With DFT-PBEsol, we obtain for CrIr (P-6m2) a volume of 12.7 Å³ per atom.
With PET-OMat-S (machine-learned potential), we obtain for Mn₂FeSn (F4̄3m) a volume of 13.5 Å³ per atom.
Calculations on TiTaSe₄ (C2/m) with DFT-PBEsol yield a volume of 23.7 Å³ per atom.
With AM05, we obtain for AgSbS3 (C2/m) a volume of 24.0 Å³ per atom.
Calculations on ordered Sn₀.₅Ge₀.₅S₂ (I4̄) with MS1 yield a volume of 27.5 Å³ per atom.
Calculations on Zn₂SnS₄ (P4̄2m) with DFT (r2SCAN) yield a volume of 22.2 Å³ per atom.
With SevenNet-0 (machine-learned potential), we obtain for Hf₄CoZn (P4/mmm) a volume of 18.8 Å³ per atom.
Calculations on ordered Ca₄Mg₁.₅Zn₁.₅ (Amm2) with DFT (r2SCAN) yield a volume of 30.2 Å³ per atom.
Calculations on ordered Zr₀.₅Ti₀.₅NbSi₄ (C222) with DFT (r2SCAN) yield a volume of 14.9 Å³ per atom.
Calculations on SrFe2NAs (Cmcm) with DFT (r2SCAN) yield a volume of 14.1 Å³ per atom.
Calculations on MgRhPdZn (F4̄3m) with PET-OMAD-S (machine-learned potential) yield a volume of 14.0 Å³ per atom.
With CHGNet 0.3.0 (machine-learned potential), we obtain for Cd₄FeOSe₄ (I4̄) a volume of 25.4 Å³ per atom.
With hybrid DFT (HSE06), we obtain for IrNiCuAg₄ (Cm) a volume of 15.2 Å³ per atom.
With DFT-PBEsol, we obtain for IrNiO₄ (I4₁md) a volume of 9.8 Å³ per atom.
With DFT-PBEsol, we obtain for IrCoNi₂Al₄ (Pmm2) a volume of 12.1 Å³ per atom.
With DFT-PBEsol, we obtain for CaPb₄Se₅ (I4/m) a volume of 27.9 Å³ per atom.
With rev-vdW-DF2, we obtain for SnIr₂O₆ (C2/m) a volume of 12.5 Å³ per atom.
Calculations on PtPd₄Au₄ (I4/mmm) with PET-OMAD-S (machine-learned potential) yield a volume of 15.6 Å³ per atom.
Calculations on Te₂O₃ClF (P1) with rev-vdW-DF2 yield a volume of 17.6 Å³ per atom.
Calculations on SrAuIn3 (Fmm2) with DFT-PBEsol yield a volume of 25.7 Å³ per atom.
Calculations on AgSb₃Te₄ (I4/mmm) with r²SCAN+D3(BJ)-ATM yield a volume of 29.3 Å³ per atom.
With rev-vdW-DF2, we obtain for HfZrTi2S4Se4 (C2/m) a volume of 21.7 Å³ per atom.
Calculations on ordered Mg₀.₂Zn₀.₈Rh (P4/mmm) with DFT (r2SCAN) yield a volume of 13.6 Å³ per atom.
Calculations on Ca2MgZnN (P4/mmm) with DFT (LDA) yield a volume of 19.2 Å³ per atom.
With SevenNet-0 (machine-learned potential), we obtain for U₂O₂Te (I4/mmm) a volume of 18.9 Å³ per atom.
With PET-OMat-S (machine-learned potential), we obtain for TiAl3-type VPd₃ (remark: not the ground state) a volume of 14.6 Å³ per atom. In the lab, VPd3 (I4/mmm) shows a volume of 14.34 Å³/atom (diffraction).
Calculations on CdS (P4₂/mnm) with hybrid DFT (HSE06) yield a volume of 26.9 Å³ per atom. In experiments on CdS (F-43m), the volume is 24.81 Å³/atom (diffraction).
Calculations on CoNi₂Se₄ (C2/m) with DFT-PBEsol yield a volume of 15.6 Å³ per atom.
Calculations on Cu2ZnSnSe4 (Fmm2) with DFT-PBEsol yield a volume of 22.7 Å³ per atom. Measurements on Cu2ZnSnSe4 (I-42m) find a volume of 22.93 Å³/atom (diffraction).
Calculations on SrRhAs (P2₁3) with MACE-MPA-0 (machine-learned potential) yield a volume of 23.6 Å³ per atom.
With DFT (LDA), we obtain for Na₂NiSe₂ (Cmc2₁) a volume of 19.7 Å³ per atom.
Calculations on TiIr₃ (P6₃/mmc) with PET-MAD-S 1.6 (machine-learned potential) yield a volume of 14.3 Å³ per atom. Measurements on TiIr3 (Pm-3m) find a volume of 14.36 Å³/atom (diffraction).